First-principles data

Formula, Space group, Case, Functional, Remark, Result, experiment
La2GeI2, No. 166, "two-dimensional (2D) nanosheet, 3L", r2SCAN+D3(BJ), -, E_vac − E_VBM 5.1 eV, -
ZrS2, No. 227, "(001) surface plane, 7.7 Å slab", r2SCAN+SOC, -, computed direct band gap 0.915 eV, -
TaMnCoGa, No. 216, "Ru dopant on a Co site, substitution level 1/8", GAM, -, computed highest occupied to lowest unoccupied eigenvalue gap 0.000 eV, -
NaHgSe, No. 12, "(010) surface plane, 13.4 Å slab", DFT-LDA, doubtful: it includes the strain energy of another functional's geometry, surface energy per unit area 0.3 J/m^2, -
Sn3S4Se2, -, two-dimensional (2D) nanosheet, GGA-PBEsol, -, E_vac − E_VBM 6.2 eV, -
AuAg4In, P3m1, -, PET-OMat-S (machine-learned potential), -, c44 27.03 GPa; polycrystalline Poisson's ratio ν (Hill average) 0.369; polycrystalline longitudinal sound velocity 3.174 km/s; shear sound speed (polycrystalline) 1.446 km/s; θ_D from elastic constants 182.3 K, -
Au5SiSb, No. 123, "neutral vacancy on the Sb sublattice, 28-atom supercell, referenced to the pure elements", PET-OMat-S (machine-learned potential), -, E_f 0.2 eV, -
PtCuAl6, No. 47, "Si dopant on an Al site (site 1 of 3), substitution level 1/24", r2SCAN+D3(BJ)+SOC, -, energy of substitution 0.4 eV, -
Co5Pd, No. 123, "(110) surface plane, 5.4 Å slab", MEAM (force field), -, surface energy per unit area 2.2 J/m^2, -
Y3AgZn2, P4/mmm, "(101) surface, 10.1 Å film", MS-B86bl, -, electronic density of states near the Fermi level (within about 0.2 eV) 0.944 states/eV per atom, -
Zr2TiSe6, No. 12, -, r2SCAN+D3(BJ), -, E_form -1.5 eV/atom, -
CsBr3, No. 166, "(11-20) surface plane, 12.8 Å slab", HISS+SOC, -, E_vac − E_VBM 7.4 eV, -
CrTi3C2N2, No. 99, "P dopant on a C site (next to 1 Cr and 5 Ti), substitution level 1/8", TM, doubtful: it includes the strain energy of another functional's geometry, energy of substitution 1.8 eV, -
Sr3GeO, No. 74, "Bi dopant on a Ge site, substitution level 1/8", r2SCAN+D3(BJ), -, energy of substitution -0.5 eV, -
CoNi2Ga3, No. 123, -, r²SCAN, -, a-axis length 2.814 angstrom; c-axis lattice parameter 8.931 angstrom, -
ordered Na0.25Li0.75HSe, No. 3, -, GGA-PBEsol, -, shear sound speed (polycrystalline) 1.466 km/s; θ_D from elastic constants 183.6 K, -
YNiSiN, No. 129, -, GGA-PBEsol, -, electronic density of states near the Fermi level (within about 0.2 eV) 0.356 states/eV per atom; shear modulus (VRH average) 81.29 GPa; VRH-averaged elastic modulus E 209.3 GPa; c11 214.6 GPa; c12 126.9 GPa; c13 120.6 GPa, -
Al2PN, No. 8, "(010) surface plane, 15.6 Å slab", r²SCAN, -, average nearest-neighbor distance ⟨d_NN⟩ 1.989 angstrom; film thickness (nucleus to nucleus) 14.97 angstrom; minimum interatomic distance 1.790 angstrom, -
PbSnS2, No. 164, "(10-10) surface plane, 4.7 Å slab", r²SCAN, -, average nearest-neighbor distance ⟨d_NN⟩ 2.617 angstrom; film thickness (nucleus to nucleus) 3.503 angstrom; minimum interatomic distance 2.559 angstrom, -
Ga3B5N4As4, No. 8, "neutral Ga-on-As antisite defect (site 4 of 4), 32 atoms/cell", r2SCAN+rVV10, -, electronic density of states near the Fermi level (within about 0.4 eV) 0.054 states/eV per atom, -
Cd4HgTe5, I-4m2, -, rev-vdW-DF2, -, average electron effective mass 0.03 mₑ, -
TaW2, No. 139, "neutral Ta-on-W antisite defect, supercell size: 27 atoms, chemical potential limit: W-rich", OFR2, doubtful: it includes the strain energy of another functional's geometry, E_f 0.5 eV, -
Cs2MgI4, No. 139, "(100) surface plane, 5.8 Å slab", HSE03, -, computed energy gap 3.7 eV, -
CdGa2O4, No. 40, "F dopant on an O site (site 1 of 3), substitution level 1/24", r2SCAN+D3(BJ), -, computed width of the largest electronic gap close to E_F 1.659 eV; computed highest occupied to lowest unoccupied eigenvalue gap 0.000 eV, "undoped CdGa2O4 (Fd-3m): band gap 3.5 eV (powder, diffuse reflectance)"
Co3Pt4Ni, No. 139, -, r²SCAN, -, magnetic moment per atom 1.1 μB per atom, -
KAuCdS2, P2/c, "(010) surface, 10.7 Å film", vdW-DF-C09, -, computed energy gap 2.1 eV, -
alpha-BiFeO3, -, -, LDA+U, -, computed width of the largest electronic gap close to E_F 2.055 eV; computed highest occupied to lowest unoccupied eigenvalue gap 2.055 eV, -
Fe9Ge, No. 12, "(010) surface plane, 4.0 Å slab", HSE12s, -, electronic density of states near the Fermi level (within about 0.2 eV) 0.258 states/eV per atom; degree of spin polarisation around E_F 5.25 %; largest local magnetic moment (spin contribution) 3.397 μB, -
wurtzite-stannite Cu2ZnGeS4, Pmn21, "Pt substituting for Cu, 1 in 8", r²SCAN, -, a-axis length 7.381 angstrom; b lattice parameter 6.549 angstrom; c-axis lattice parameter 6.199 angstrom; avg. dopant–NN distance (4 neighbors) 2.462 angstrom; volume change per atom 1.053 %, -
Ir2AuZn4, No. 65, "neutral vacancy on the Zn sublattice (11-fold site), 28-atom supercell, referenced to the pure elements", DFT-LDA, doubtful: it includes the strain energy of another functional's geometry, E_f 3.1 eV, -
Zr2Si, No. 140, "Sb dopant on a Si site, substitution level 1/8", DFT-LDA, -, electronic density of states near the Fermi level (within about 0.4 eV) 0.587 states/eV per atom, -
CaPdAuAg, No. 119, "(100) surface plane, 8.3 Å slab", optB88-vdW, -, electronic density of states near the Fermi level (within about 0.2 eV) 0.418 states/eV per atom, -